## Al2SrSi2 (P-3m1)
DFT (PBEsol) results
formation energy from the elements: -0.3 eV/atom

## Nb2TaHfC4 (P4/mmm)
DFT (PBE) results
remark: doubtful: it includes the strain energy of another functional's geometry
formation energy from the elements: -0.7 eV/atom

## BGaAl2N4 (I-4)
PET-OMat-S (machine-learned potential) results
formation energy from the elements: -1.0 eV/atom

## WVGe4 (P4/mmm)
MACE-MPA-0 (machine-learned potential) results
formation energy from the elements: 0.0 eV/atom

## RhRu (P-3m1)
DFT (PBEsol) results
formation energy from the elements: 0.0 eV/atom

## LiPO3 (R-3c)
DFT (PBEsol) results
formation energy from the elements: -2.1 eV/atom
experiment: LiPO3 (monoclinic, P2/c): formation enthalpy = -1254.8 kJ/mol, or -2.601 eV/atom (298 K)

## TlNi2S2 (I4/mmm)
DFT (PBE) results
formation energy from the elements: -0.3 eV/atom

## gamma-CuTi
DFT (PBE) results
formation energy from the elements: -0.1 eV/atom
experiment: formation enthalpy = -22.2 kJ/mol (powder, calorimetry)

## Li3Si (Pm-3m)
MACE-MPA-0 (machine-learned potential) results
formation energy from the elements: -0.1 eV/atom

## Mo2PbSrO8 (I-4)
DFT-LDA results
formation energy from the elements: -2.5 eV/atom

## MoRuCSi (P3m1)
MACE-MPA-0 (machine-learned potential) results
formation energy from the elements: -0.1 eV/atom

## SrGe4 (I4/mmm)
DFT (PBEsol) results
formation energy from the elements: -0.2 eV/atom